[r²SCAN+rVV10] Na₃Ca₂TaO₆ (space group Fddd): average volume per atom = 12.5 Å^3/atom [expt.: volume 12.81 Å³/atom (298 K, diffraction)]
[r2SCAN] cubic BaFeO₃: average volume per atom = 12.2 Å^3/atom [expt.: BaFeO3 (R3m): volume 13.08 Å³/atom (293 K, diffraction)]
[r²SCAN+rVV10] Ni₃Ag₂Ge (space group P1̄), no spin: average volume per atom = 13.2 Å^3/atom
[r2SCAN] Ga₂ZrTeO₈ (space group P2): average volume per atom = 10.8 Å^3/atom
[r2SCAN] Nd2Cu2Cd (space group P4/mbm): average volume per atom = 22.8 Å^3/atom
[r²SCAN+rVV10] NaBaHTe (space group P6̄m2): average volume per atom = 25.9 Å^3/atom
[r2SCAN] Eu₂Co₂SiN (space group Immm): average volume per atom = 17.4 Å^3/atom
[r²SCAN+rVV10] HgBe₂F₆ (space group C2/c): average volume per atom = 12.3 Å^3/atom